Computed values

At the PBE level, hexagonal V2GeC [P63/mmc, no. 194] shows a B0 of 182 GPa. Measurements on V2GeC (P63/mmc) find a bulk modulus of 165 GPa (MAX phase).

According to optB86b-vdW, chalcopyrite ZnSiP2 [I-42d] has a B0 of 88 GPa. Experiment gives it a bulk modulus of 97.5 GPa (powder).

According to vdW-DF2, cubic FeAl [Pm-3m, no. 221] has a B0 of 160 GPa. Experimentally, FeAl (Pm-3m) has a bulk modulus of 150 GPa (B2).

According to optB88-vdW, Reuss's bound, as under hydrostatic pressure, paraelectric SbSI [Pnma, no. 62] has a B0 of 19 GPa.

At the RPBE level, LaPdBi [F-43m] shows a B0 of 63 GPa.

According to r2SCAN, cubic diamond (C) has a B0 of 453 GPa. Experiment gives it a bulk modulus of 442 GPa (diamond).

At the r²SCAN+D3 level, cubic Eu [Im-3m, no. 229] shows a B0 of 16 GPa. When Eu (bcc, Im-3m) is measured, the bulk modulus is 8.3 GPa (300 K).

According to vdW-DF3-opt2, diaspore (AlO(OH)) [Pnma] has a B0 of 156 GPa. When it is measured, the bulk modulus is 145.3 GPa (ultrasonics by Haussühl).

At the BLYP level, YCu2 [Imma] shows a B0 of 74 GPa.

At the MS2, Reuss's bound, as under hydrostatic pressure level, orthorhombic CuSe3Br [Pmna, no. 53] shows a B0 of 14 GPa.

According to HSEsol, inverse spinel NiFe2O4 [Imma] has a B0 of 214 GPa. In experiments on NiFe2O4 (trevorite, Fd-3m), the bulk modulus is 182.3 GPa (adiabatic, ultrasonic).

According to PBE+D3, Reuss's bound, as under hydrostatic pressure, rhombohedral Bi2Se3 has a B0 of 35 GPa. Experimentally, it has a bulk modulus of 53 GPa (rhombohedral tetradymite, 300 K, high-pressure powder XRD).

At the vdW-DF3-opt2 level, half-Heusler TiCoSb [F-43m] shows a B0 of 149 GPa.

According to B3LYP, hexagonal Ti3SiC2 [P63/mmc, no. 194] has a B0 of 188 GPa. When Ti3SiC2 (P63/mmc) is measured, the bulk modulus is 185.6 GPa (polycrystal, 298 K, resonant ultrasound spectroscopy).

According to PET-OMAD, Reuss's bound at 300 K, on a structure that the potential relaxed and DFT didn't, wulfenite (PbMoO4) has a B0 of 64 GPa. Experimentally, it has a bulk modulus of 71 GPa.

At the vdW-DF2 level, cubic CaB6 [Pm-3m, no. 221] shows a B0 of 147 GPa. In experiments on it, the bulk modulus is 170 GPa (powder, synchrotron XRD in a diamond anvil cell at room temperature).

At the r²SCAN+D4 level, cubic Cs [Im-3m, no. 229] shows a B0 of 2 GPa. When it is measured, the bulk modulus is 2 GPa (300 K).

At the optB88-vdW level, CoS2 [Pa-3] shows a B0 of 118 GPa. Experiment gives it a bulk modulus of 118.3 GPa (cattierite, single crystal, isothermal, linear P-V fit to 3.6 GPa, static compression).

According to AM05, fcc Sr has a B0 of 12 GPa. As measured, Sr (Fm-3m) has a bulk modulus of 11.6 GPa (298 K, isothermal).

At the r2SCAN level, body-centered tetragonal In shows a B0 of 42 GPa. Measurements on In (I4/mmm) find a bulk modulus of 41.1 GPa (300 K).

At the RPBE level, rock-salt VN [Fm-3m] shows a B0 of 264 GPa. As measured, VN (Fm-3m) has a bulk modulus of 267.7 GPa (film, from elastic constants measured by line-focus acoustic microscopy).

At the MS2 level, C54 TiSi2 [Fddd, no. 70] shows a B0 of 151 GPa. Measurements on it find a bulk modulus of 148.9 GPa (single crystal, Hill average of Nakamura's measured elastic constants).

At the revPBE level, C15 ZrCr2 shows a B0 of 173 GPa. Measurements on it find a bulk modulus of 162 GPa (C15).

At the r²SCAN0 level, Ba2YCu4O8 [Cmmm] shows a B0 of 123 GPa. Experimentally, it has a bulk modulus of 108.4 GPa (powder, synchrotron X-ray diffraction in helium at room temperature).